First-principles data

DFT (r2SCAN) predicts that ceria (CeO2) in Fm-3m (+3% uniaxial strain along [111]) has a theoretical E_gap of 2.13 eV. Measurements on unstrained CeO2 (fluorite, Fm-3m) find a band gap of 3.23 eV (diffuse reflectance).
BLYP gives GaB3N3As in Cm (on the lattice of GaB3N3P) a theoretical E_gap of 0.31 eV.
HSE06@PBE gives monoclinic ordered Ge0.5Si2.5N4 in No. 6 (uniaxial strain ∥ [010]: +3%) a theoretical E_gap of 4.91 eV.
optB88-vdW gives tetragonal ordered Cs0.5Rb0.5Cl0.5I0.5 in No. 99 (-3.6% biaxial (001) strain at constant perpendicular cell length) a theoretical E_gap of 4.18 eV.
DFT (r2SCAN) gives tetragonal TiPd2Zn in No. 123 a theoretical E_gap of 0.00 eV.
HSE03 gives hafnon (hafnium silicate) a theoretical E_gap of 6.97 eV. Experiment gives HfSiO4 (amorphous) a band gap of 6.0 eV.
HSE06@PBE gives cubic cesium silver antimony chloride ((110)-plane biaxial strain: -1%) a theoretical E_gap of 2.08 eV.
DFT (PBE) gives rhombohedral Ga4AlNAs4 in No. 160 a theoretical E_gap of 0.00 eV.
HSEsol gives tetragonal ordered Rb0.5Na0.5PbBr3 in No. 123 (lattice fixed to that of RbNaPb2Cl6) a theoretical E_gap of 0.88 eV.
HSE06@PBE predicts that monoclinic ordered AlP0.75Sb0.25 in No. 8 (shear strain of +3.6% between the [010] and [001] directions) has a theoretical E_gap of 1.22 eV.
B3LYP gives orthorhombic ordered Si0.5Ge0.5 in No. 44 a theoretical E_gap of 1.74 eV. In experiments on Si0.5Ge0.5 (alloy, amorphous), the optical gap is 1.43 eV (film, hydrogenated a-Si,Ge:H, about 50 at.% Ge, magnetron sputtered, Tauc plot).
HSE06@PBE gives rhombohedral sodium tantalate in No. 148 a theoretical E_gap of 6.58 eV. In the lab, NaTaO3 (phase not stated) shows a band gap of 4.0 eV (powder, NiO-loaded photocatalyst).